When C3Si4Ge7 (space group R3m) is calculated with PET-MAD-S 1.6 (machine-learned potential), the bulk modulus B_0 is 100 GPa. When anti-K2NiF4-type Ca4P2O is calculated with HSEsol, the calculated VBM–CBM gap is 1.99 eV. We ran r²SCAN+rVV10 on monoclinic Ca2Ga2Al2Se7S (space group Pm) and found that its calculated VBM–CBM gap is 1.31 eV. We ran PET-MAD-S 1.6+D3(BJ) (machine-learned potential) on tetragonal LiGaS2 (lithium thiogallate) (space group P-4m2) and found that its formation energy per atom is -1.26 eV per atom. When trigonal SrMg5Bi4 (space group P-3m1) is calculated with r2SCAN, the density ρ is 5.806 g cm⁻³, the average nearest-neighbor distance is 2.995 angstrom, the lattice parameter a is 4.735 angstrom, the lattice parameter c is 15.39 angstrom and the avg. 1NN shell distance (Bi site) is 3.002 angstrom. We ran r2SCAN on orthorhombic Sr2Au2ZnSi5 (space group Amm2) and found that its mean density of states in a window of roughly ±0.2 eV centred on E_F is 0.348 states/eV per atom. We ran HSE06 on monoclinic BiNbO4 (bismuth niobate) (space group P2/c) (in the InNbO4 lattice) and found that its average nearest-neighbor distance is 1.932 angstrom and its average nearest-neighbor distance at the 6-coordinate Bi site is 2.301 angstrom. When MgCd3SeTeS2 (space group Amm2) is calculated with HSE06, the calculated VBM–CBM gap is 1.68 eV. We ran PBEsol on orthorhombic La2ZnCd (space group Pmm2) (in the La2ZnIn lattice) and found that its mean density of states in a window of roughly ±0.2 eV centred on E_F is 1.014 states/eV per atom, its mean Fermi velocity ⟨v_F⟩ is 2.870 10⁵ m/s, its ħω_p (directional average) is 3.635 eV and its bulk resistivity × MFP, directional mean is 15.24 10⁻¹⁶ Ω m². When tetragonal NiCuIn4 (space group P4/mmm) is calculated with PET-MAD-S 1.6 (machine-learned potential) (remark: without LO-TO splitting), the highest-frequency Γ mode without LO–TO splitting is 181 1/cm. When rhombohedral Ga2SeS (space group R3m) is calculated with r²SCAN+D3(BJ), the lowest ω_opt(Γ) (< 0 if imaginary) is 20.43 1/cm. When hexagonal BaIn2P2 (space group P63/mmc) is calculated with r²SCAN+SOC (remark: doubtful: it includes the strain energy of another functional's geometry), the formation energy per atom is -0.77 eV per atom. Measurements on MgSe (Fm-3m) find a bulk modulus of 62.8 GPa (powder, energy-dispersive X-ray diffraction under pressure). We ran r2SCAN on wurtzite magnesium selenide (space group P63mc) and found that its bulk modulus B_0 is 50 GPa. We ran PBEsol on tetragonal Ir4NiAu (space group P4/mmm) and found that its lowest ω_opt(Γ) (< 0 if imaginary) is 59.50 1/cm. We ran PBEsol on tetragonal Ba2Zn2OSe2F2 (space group I4/mmm) and found that its elastic-constant Debye temperature T_D is 269.3 K. When LaCuSeTe (space group R-3m) is calculated with PBEsol, the formation energy per atom is -1.08 eV per atom.